Computed values

IrRhPt10 (I4/mmm) was studied in DFT-PBEsol, where its D(E) averaged from about 0.4 eV below to about 0.4 eV above E_F equals 1.462 states/eV per atom, its G_H equals 88.26 GPa, its polycrystalline Young's modulus (Hill) equals 240.8 GPa, its highest Gamma-point phonon wavenumber of the calculated cell equals 210.2 cm⁻¹, its ΔE_mix vs. P4/mmm RhPt5 and P4/mmm IrPt5 equals -2.654 meV per atom and its Poisson's ratio ν_H in the Hill approximation equals 0.364.
InAl3P2Sb2 (P-4m2) was studied in DFT-HSE06, where its softest optical mode frequency at q = 0 (negative if unstable) equals 61.69 cm⁻¹.
Within DFT-PBEsol, InGa2PAs2 (I-4m2) is found to have a transverse acoustic velocity v_T in polycrystalline form of 2.717 km s⁻¹ and a Debye temperature Θ_D from the average sound velocity of 314.2 K.
Within DFT-PBEsol, anti-NiAs-type NbN (+0.8% uniaxial strain along [0001]) is found to have a D(E) averaged from about 0.2 eV below to about 0.2 eV above E_F of 0.204 states/eV per atom, a mean Fermi velocity ⟨v_F⟩ of 4.562 10⁵ m/s, a direction-averaged Drude plasma frequency of 3.342 eV, a basal-plane Drude plasma energy ħω_p of 3.136 eV, a bare c-axis plasma frequency ω_p,c of 3.719 eV and an orientation-averaged ρλ product of 21.80 10⁻¹⁶ Ω m². In the lab, NbN (Fm-3m) shows a plasma energy of 8.89 eV (film, Drude-Lorentz fit to a published dielectric function) and a plasma energy of 7.17 eV (film, 295 K, Drude-Lorentz fit to published optical spectra).
Within HSE12+SOC, Zn8S7Se (P3m1) is found to have a calculated smallest direct gap of 2.988 eV.
Within rVV10, HfSn2S6 (R-3) is found to have a formation energy of -0.83 eV/atom.
Within HISS, Ti3Sn (Pmmn) is found to have a calculated band gap of 0.00 eV.
Fr2WOCl5 (I4mm) (+3% biaxial strain in the (001) plane, other dimensions held) was studied in HSE12 (remark: doubtful: the average over energy may be far from the value at the Fermi level itself, and can even change the other way), where its D(E) averaged from about 0.2 eV below to about 0.2 eV above E_F equals 0.528 states/eV per atom.
Within RPA@r2SCAN, MgMn4Sn (F-43m) is found to have a formation energy of 0.14 eV/atom.
Within DFT-r2SCAN, MgZrGa2 (P4/mmm) is found to have a phonon resistivity ρ_ph perpendicular to c at T = 300 K of 9.685 uOhm cm, a c-axis ρ_e-ph at 300 K of 8.128 uOhm cm, a λ_e-ph of 0.222 and an electron MFP at 300 K of 17.29 nm.
Sc2YAlN4 (P4mm) (on the lattice of Sc2InAlN4) was studied in DFT-HSE06, where its calculated band gap equals 0.86 eV.
Within DFT-PBEsol, Zr3Al (Pmmn) (on the lattice of Zr3Sn) (remark: doubtful: the average over energy may be far from the value at the Fermi level itself, and can even change the other way) is found to have a D(E) averaged from about 0.2 eV below to about 0.2 eV above E_F of 0.976 states/eV per atom.